Simulation summary

When CaP2O4 (I4/mmm) is calculated with SCAN, the hole effective mass (harmonic mean over directions) is 0.582 m_e. We ran r2SCAN on Sr$_2$OTe (P4/nmm, No. 129) (at 6 GPa) and found that its hole effective mass (harmonic mean over directions) is 0.649 m_e and its optical transition energy (median) is 6.286 eV. When Na2InGaTe4 (I-42m) is calculated with r2SCAN, the hole effective mass (harmonic mean over directions) is 0.957 m_e. When WS2 (P-6m2) (at 1.5 GPa) is calculated with LDA+SOC, the hole effective mass (harmonic mean over directions) is 0.859 m_e. Experimentally, WS2 (single layer, P63/mmc) has a hole mass of 0.4 m_e (monolayer, film, 110 K, ARPES). When Sr2CaPBi (P4/mmm) is calculated with r2SCAN, the hole effective mass (harmonic mean over directions) is 0.130 m_e. When AuAl$_3$In$_2$Se$_8$ (P$\bar{4}$, No. 81) (on the lattice of AgAl3In2Se8) is calculated with r2SCAN, the hole effective mass (harmonic mean over directions) is 1.005 m_e and the optical transition energy (median) is 5.368 eV. We ran LDA on Ba$_2$ScNbO$_6$ (Amm2, No. 38) (-4.5% biaxial strain in the (010) plane) and found that its hole effective mass (harmonic mean over directions) is 0.806 m_e. We ran TASK on SrB$_2$PtO$_6$ (R$\bar{3}$, No. 148) (-3.6% biaxial strain in the (0001) plane, other dimensions held) and found that its hole effective mass (harmonic mean over directions) is 2.143 m_e. We ran PBEsol on Li$_2$CdSiS$_2$Se$_2$ (Cc, No. 9) (-0.75% biaxial strain in the (001) plane) and found that its hole effective mass (harmonic mean over directions) is 0.835 m_e, its strain energy E$_s$ is 0.679 meV atom⁻¹ and its avg. in-plane stress (+ = tension) is -0.603 GPa. When Hf$_2$N$_2$Se (P6$_3$/mmc, No. 194) (-0.8% biaxial strain in the (0001) plane) is calculated with r2SCAN, the hole effective mass (harmonic mean over directions) is 0.410 m_e, the strain energy E$_s$ is 2.365 meV atom⁻¹ and the avg. in-plane stress (+ = tension) is -3.101 GPa. When orthorhombic tridymite (SiO$_2$) (C222$_1$, No. 20) (-2% uniaxial strain along [100]) is calculated with MS-B86bl (remark: doubtful), the hole effective mass (harmonic mean over directions) is 2.442 m_e. When C$_6$Cl$_2$N$_2$S$_4$ (P2$_1$/c, No. 14) (+1.2% biaxial strain in the (001) plane) is calculated with r2SCAN+D3(BJ) (remark: doubtful), the hole effective mass (harmonic mean over directions) is 3.418 m_e.